At the PET-OMat-S (machine-learned potential) level, tetragonal WPt4Ni3 (I4/mmm) shows a K0 of 230 GPa. At the WC level, orthorhombic Fe3Co2PdNi6 (Pmm2) shows a density of states within about 0.4 eV of the Fermi energy of 0.790 states/eV per atom, a spin polarisation near the Fermi level of -53.76 % and a maximum local spin moment of 2.958 Bohr magnetons. At the AM05 level, tetragonal Hf2Mn (I4/mmm) shows an atomic volume of 17.1 Å^3/atom. At the HSE06 level, eta-Mn3N2 (spins ferromagnetic) shows a theoretical energy band gap of 0.00 eV. At the PBEsol level, Fe3C2 (Cmcm) shows a magnetization M of 0.76 μB/atom. At the HISS level, orthorhombic CoNi4Au3 (Cmmm) (remark: doubtful: the cell isn't fully relaxed) shows an atomic volume of 14.4 Å^3/atom. At the HSE06 level, hexagonal SiO2 (P6322) (-1.6% uniaxial strain along [11-20]) shows an atomic volume of 15.7 Å^3/atom. As measured, unstrained SiO2 (P3221) has a volume of 12.54 Å³/atom (diffraction). According to PET-OMAD-S (machine-learned potential), trigonal Ti2CoPd2Si4 (P-3m1) (+0.8% uniaxial strain along [11-20]) has an atomic volume of 15.3 Å^3/atom. At the HSE06 level, orthorhombic Sc6IrCo5 (Cmmm) (+4.5% uniaxial strain along [001], other dimensions held) shows a magnetization M of 0.10 μB/atom. At the HSE06 level, Cu3Ag6In2 (C2/m) (on the lattice of Au3Ag6In2) shows a density of states within about 0.4 eV of the Fermi energy of 0.248 states/eV per atom. At the r2SCAN level, rhombohedral BaNiCl6 (R-3m) shows a ΔHf of -1.41 eV per atom. At the WC level, tetragonal CaC2 (I4/mmm) shows an effective mass of electrons of 0.43 m₀. At the r2SCAN level, orthorhombic Nb2PtPd3 (Pmm2) (+0.75% biaxial strain in the (100) plane) shows an a of 2.805 Å, a unit-cell edge length b of 3.968 Å, a length of lattice vector c of 8.508 Å, a ρ of 12.28 g/cm^3, a mean nearest-neighbour distance of 2.800 Å and a smallest first-neighbour distance of platinum of 2.797 Å. According to r2SCAN, trigonal Mg3Cd2HgSe6 (P3m1) has an effective mass of electrons of 0.14 m₀. According to r2SCAN, rhombohedral Rh (R-3m) has an atomic volume of 13.8 Å^3/atom. In the lab, Rh (Fm-3m) shows a volume of 13.75 Å³/atom (diffraction). According to r2SCANh, trigonal MgPbSnTe3 (P3m1) (-1.5% uniaxial strain along [0001]) has a theoretical energy band gap of 0.61 eV. At the HSE06 level, hexagonal CaHgSn (P63/mmc) (on the lattice of CaZnSn) shows a density of states within about 0.2 eV of the Fermi energy of 0.260 states/eV per atom. According to rev-vdW-DF2, trigonal LuHBrI (P-3m1) (remark: without LO-TO splitting) has a highest phonon wavenumber at q = 0 (without LO–TO splitting) of 1040 1/cm. According to LAK, tetragonal CoNi2Al3 (P4/mmm) (remark: doubtful: it includes the strain energy of another functional's geometry) has a ΔHf of -0.54 eV per atom. At the HSE06 level, orthorhombic HgZnSn2Sb4 (Aem2) (remark: doubtful: it includes the strain energy of another functional's geometry) shows an energy difference ΔE with respect to the I-4 ordered configuration of 20.76 meV per atom. At the optB88-vdW level, tetragonal Ta3PdNi2 (P4/mmm) (remark: doubtful) shows a density of states within about 0.2 eV of the Fermi energy of 0.961 states/eV per atom. According to PET-OMat-S (machine-learned potential), orthorhombic Ru5CuAl6 (Cmmm) has a GH of 97.28 GPa, a modulus of elasticity (Hill average) of 247.2 GPa, a ν (Hill average) of 0.271, a longitudinal sound velocity vl (polycrystalline) of 6.428 km s⁻¹, a transverse acoustic velocity vT in polycrystalline form of 3.605 km s⁻¹ and a θD from elastic constants of 501.5 K. According to PBEsol, hexagonal GaPO4 (P6222) has an effective mass of electrons of 0.49 m₀. According to r2SCAN, Ba4Ir4Ga2SiGe (I4mm) (remark: doubtful) has a length of lattice vector c of 17.52 Å. At the PBEsol level, rhombohedral MgCdSeTe (R3m) (+1% biaxial strain in the (10-10) plane) shows a lowest zone-centre optic mode frequency (negative when imaginary) of 38.53 1/cm. According to PBEsol+DMFT, MoCo2Pt (P4/mmm) has a largest long-lived d-shell local moment in the paramagnetic state of 0.333 Bohr magnetons, a maximum instantaneous local moment of a d shell of 1.797 Bohr magnetons and a ratio of the quasiparticle effective mass to the band mass of 1.458. According to TM, rhombohedral Sb2S3 (R-3c) has a theoretical energy band gap of 1.30 eV. When Sb2S3 (orthorhombic, Pnma) is measured, the band gap is 1.72 eV (298 K, direct). At the PBEsol level, orthorhombic LiAg2Cl3 (Cmmm) (remark: doubtful: it relaxed to a cell whose proportions differ from the given one's by over 8%) shows an effective mass of electrons of 0.29 m₀. According to vdW-DF2, PbTiAs2O8 (C2/m) (+4.5% biaxial strain in the (010) plane, other dimensions held) (remark: doubtful) has a harmonic mean of the directional hole effective masses of 2.458 m₀. At the PBEsol level, orthorhombic Zr3Se (Cmcm) shows a density of states within about 0.2 eV of the Fermi energy of 0.616 states/eV per atom. At the PBEsol level, cubic ZrAuCuIn (F-43m) (on the lattice of ZrRhCuIn) shows a density of states within about 0.2 eV of the Fermi energy of 0.351 states/eV per atom and a Fermi-surface average of vF of 6.377 10⁵ m/s. According to PET-OMAD-S (machine-learned potential), Cu2ZnGeTe4 (I-4) has a ΔHf of -0.13 eV per atom.